triclinic CuWO4; SOGGA; volume 11 Å³ per atom; vs experiment: volume 11.10 Å³/atom (diffraction)
rhombohedral MgGeN2 (R-3m), uniaxial strain ∥ [1-100]: +0.5%; r2SCAN+D3(BJ); calculated smallest direct gap 3.571 eV; vs experiment: MgGeN2 (Pna21): band gap 4.28 eV (film, optical transmittance)
orthorhombic Sn2Pb3Se2Te3 (Imm2); DFT (PBEsol); formation energy -0.4 eV per atom
Fe3Sn (P63/mmc), +1% biaxial strain in the (10-10) plane; PBEsol+SOC; density of states within about 0.2 eV of the Fermi level 0.646 states/eV per atom; largest spin moment on one atom 2.237 μB; largest orbital moment on one atom, in size 0.059 μB; vs experiment: unstrained Fe3Sn (P63/mmc): ordered moment 2.27 μB (single crystal, for Fe, 2 K, SQUID saturation magnetisation per Fe)
tetragonal Mg2GdPd (I4/mmm); HSE06 hybrid DFT; density of states within about 0.4 eV of the Fermi level 0.416 states/eV per atom; shear modulus (Hill average) 7.67 GPa; Young's modulus (Hill average) 22.06 GPa; highest zone-centre vibration of the computed cell 257.4 cm⁻¹; largest spin moment on one atom 7.443 μB; Poisson's ratio (Hill average) 0.438
monoclinic LiCdAlTe3 (Cm); HSE06 hybrid DFT; formation energy -0.7 eV per atom
Rb2CrCl2Br2 (I4/mmm), spins ferromagnetic; HSE06 hybrid DFT; magnetic moment 0.6 μB per atom
rhombohedral Cd5Zn2S6Se (R3m); r2SCAN meta-GGA; formation energy -0.8 eV per atom